Simulation summary

Crystal	Symmetry	Case	Method	Remark	Average volume per atom [A^3/atom]	experiment
Ru3Ta	P6_3/mmc, hexagonal	-	PET-OMat-S (machine-learned potential)	-	14.8	-
Pt4MoNbSi6	Pm, monoclinic	-1.5% strain applied along the [010] axis	MACE-MPA-0 (machine-learned potential)	-	14.9	-
NiMnCo2Fe2	P4/mmm, tetragonal	-	PBE	-	11.7	-
NiPdPtFe	Cmmm, orthorhombic	ε_biax = +0.75% in the (001) plane	PBE	-	13.8	-
NiNa2O2	Immm, orthorhombic	+2% strain applied along the [100] axis	PET-MAD-S 1.6 (machine-learned potential)	-	12.3	unstrained NiNa2O2 (Cmc21): volume 11.84 Å³/atom (diffraction)
ordered Cd0.8Hg0.2Se	P3m1, trigonal	ordered, space group P3m1, 10% unlike pairs	r2SCAN	-	29.1	-
WNb	P4/nmm, tetragonal	-	PBEsol	-	16.5	-
Sc2Y3BN6	P3m1, trigonal	-	PET-OMat-S (machine-learned potential)	-	12.1	-
ordered Cd0.5Hg0.5S0.75Se0.25	P3m1, trigonal	-	r2SCAN	-	26.6	-
IrHfCaSrO6	I-4, tetragonal	+1.5% strain applied along the [100] axis	PBEsol	-	12.5	-
MoTaN2	P-3m1, trigonal	-	PBE	-	10.4	-
ordered Sn0.75Si0.25O2	Cmmm, orthorhombic	ordered, space group Pmmm, 50% unlike pairs	PBE	-	11.4	-
AsNbO4	Cmmm, orthorhombic	-	PET-OMat-S (machine-learned potential)	-	12.5	-
tin(IV) oxide	Fd-3m, cubic	-	r²SCAN+D3(BJ)	-	28.3	SnO2 (P42/mnm): volume 11.92 Å³/atom (diffraction)
Fe2HfTiO6	R3	at 3 GPa	LDA	-	9.4	-
Ge2Sb2S5	Cm	-	LDA	-	22.2	-
Mg4Zn3O7	C2/m	C2/m order with 52% unlike pairs	PBEsol	-	9.5	-
ordered Al2.5In1.5PNSb2	Cm, monoclinic	-	PET-OMat-S (machine-learned potential)	-	23.3	-
NiCoTiSi6	I4mm, tetragonal	+1.5% strain applied along the [100] axis	CHGNet 0.3.0 (machine-learned potential)	-	14.2	-
SbAlPAs	P3m1	-	TPSS	-	28.5	-
Sr2HfRuO6	P4/mmm	-2.4% biaxial strain in the (100) plane	SevenNet-0 (machine-learned potential)	-	13.1	-
ordered Mg0.5Zn0.5	Pm-3m, cubic	at 5 GPa	r2SCAN	-	16.0	-
WZrSi2	Pmmm, orthorhombic	-	PBEsol	-	15.7	-
trogtalite (cobalt diselenide)	-	-	PET-OMat-S (machine-learned potential)	-	16.8	volume 16.76 Å³/atom (diffraction)
Ga3NPAs	Cm, monoclinic	-	MACE-MPA-0 (machine-learned potential)	-	18.5	-
Zr2LuKO6	Pmm2, orthorhombic	-	SCAN	-	14.6	-
ordered W0.25Mo0.75S1.5Se0.5	Pmm2, orthorhombic	-	PBE+D3(BJ)	-	17.9	-
rock-salt germanium(II) selenide	-	at 2 GPa	MACE-MPA-0 (machine-learned potential)	-	22.0	GeSe (Pnma) at ambient pressure: volume 22.91 Å³/atom (diffraction)
B5N2P2As	Cm	-	MACE-MPA-0 (machine-learned potential)	-	9.8	-
Sc4Y3N7	Cm, monoclinic	-	PET-OMAD-S (machine-learned potential)	-	12.5	-
SnTiCaSrO6	Pmmm, orthorhombic	at 7.5 GPa	PBEsol	-	11.9	-
Ti2SnPb3O9	Cm, monoclinic	-1% strain applied along the [010] axis	LDA	doubtful: the cell may not be fully relaxed	12.4	-